Calculated properties

wurtzite zinc telluride in P6_3mc, +3.38% shear deformation between [1-100] and [11-20] by DFT-HSE06 → calculated Eg 2.10 eV; vs observed: ZnTe (P63mc): band gap 2.3 eV (nanostructure, micro-photoluminescence of single nanowires at room temperature)
Ge2Bi2Te3Se3 in Cm by DFT (LDA) → mean atomic volume 29.2 Å³ per atom
Cu3Sn in I4/mmm by DFT-PBEsol → calculated Eg 0.00 eV; vs observed: Cu3Sn (Cmcm): band gap 0 eV (metallic, no gap)
Ca2YCu3 in P4/mmm, on the lattice of Ca2YZn3 by DFT-PBEsol → ab-plane electron-phonon resistivity at 300 K 23.98 micro-ohm cm, phonon resistivity ρph parallel to c at T = 300 K 42.08 micro-ohm cm, EPC constant λ 0.518, electronic mean free path at T = 300 K 4.438 nm
ordered GaSb0.75As0.25 in P3m1 by DFT-HSE06 → calculated Eg 0.00 eV; vs observed: GaSb0.75As0.25 (alloy, F-43m): band gap 0.68 eV (polycrystal, 300 K, optical)
BaCoSiO6 in P312, cell parameters taken from BaIrSiO6 by PBEsol+DMFT → largest long-lived d-shell local moment in the paramagnetic state 2.780 μ_B, highest instantaneous on-site magnetic moment of the d electrons 3.059 μ_B
PdAl2Se4 in I-42m by DFT-HSE06 → mean atomic volume 23.7 Å³ per atom
Ti3Rh2Pt in P4/mmm, cell parameters taken from Sc3Rh2Pt by rev-vdW-DF2 → DOS within ~0.2 eV of EF 1.660 states/eV per atom
ScZrRuPt in I-4m2 by rev-vdW-DF2 → calculated Eg 0.00 eV
HfZr2S2Se4 in P3m1, pressure: 3 GPa by r²SCAN+D3(BJ) → calculated Eg 0.47 eV
Lu2Pb2O7 in Fd-3m by MACE-MPA-0 (machine-learned potential) → mean atomic volume 13.5 Å³ per atom
TaWS3Te in P3m1, +1% strain applied along the [1-100] axis by HSE06+D3(BJ) → mean atomic volume 19.0 Å³ per atom
NaSrP in R-3m by DFT-HSE06 → calculated Eg^dir 1.549 eV
Mg3Y2Zr in P4/mmm by DFT-r2SCAN (remark: doubtful) → electron-phonon resistivity at 300 K 90.7 micro-ohm cm
ZrWGeS6 in P3m1 by rVV10 → elastic stiffness c33 47.18 GPa, elastic stiffness c44 12.67 GPa, ν_VRH 0.242
TiAu4 in I4/m, +1.5% strain applied along the [100] axis by EAM (force field) → elastic strain energy 0.561 meV atom⁻¹, stress along the uniaxial loading direction (positive for tension) 0.674 GPa
BaLaCuSe3 in Cmcm, cell parameters taken from BaYCuSe3 by WC → calculated Eg^dir 1.363 eV
Ti3HfCN3 in P4/mmm by DFT-HSE06 → calculated Eg 0.00 eV
Li2CrOBr5 in Cm by TM → maximum site-projected spin moment 1.026 μ_B
In2Ga2Al3P7 in R3m by DFT-r2SCAN → hole eff. mass (directional harmonic avg.) 0.334 mₑ
InSbSe2 in P4/mmm by MACE-MPA-0 (machine-learned potential) (remark: without LO-TO splitting) → highest-frequency Γ mode without LO–TO splitting 115 1/cm
VCu2 in Cmcm by MACE-MPA-0 (machine-learned potential) → θD from elastic constants 362.0 K
Y2AuGe in Amm2, on the lattice of Y2PdGe by DFT-HSE06 → minimum optical phonon frequency ω_min at the Γ point (imaginary modes negative) 86.82 1/cm
cinnabar (mercuric sulfide) in P3_221, +1.5% strain applied along the [0001] axis by HSE06+D3(BJ) → calculated Eg^dir 2.322 eV; vs observed: unstrained HgS (cinnabar (alpha), P3121): band gap 2.1 eV (direct)
InAg3 in Pmmm by DFT-r2SCAN → crystal density 9.828 g/cm3, nearest-neighbor distance averaged over all atoms 2.917 Å, a 3.014 Å, b lattice parameter 4.128 Å, cell parameter along the c axis 5.956 Å, mean distance d_avg of the 12 nearest atoms from the In site 2.987 Å
ScInS2 in P6_3/mmc, -4.5% biaxial strain parallel to (0001) by PET-OMAD-S (machine-learned potential) → minimum optical phonon frequency ω_min at the Γ point (imaginary modes negative) 38.17 1/cm
Na2CdGeS4 in I-4 by SCAN → mean atomic volume 24.6 Å³ per atom
PtNiSi in P4/nmm by HISS+SOC → calculated Eg 0.00 eV; vs observed: PtNiSi (P-62m): band gap 0 eV (metallic, no gap)
Hf4CuGeC2 in P-6m2 by PET-OMAD-S (machine-learned potential) → ΔHf -0.70 eV/atom
AgCu5 in P-62m by DFT (LDA) → mean atomic volume 11.8 Å³ per atom
LiZrPtGa in F-43m, +3% biaxial strain parallel to (001) by SCAN+rVV10 → mean atomic volume 15.8 Å³ per atom
CdTe (cadmium(II) telluride), +2% biaxial (111) strain at constant perpendicular cell length by DFT-r2SCAN → nearest-neighbor distance averaged over all atoms 2.867 Å, minimum first-shell distance around Te 2.867 Å, longest Te bond length in the first coordination shell 2.882 Å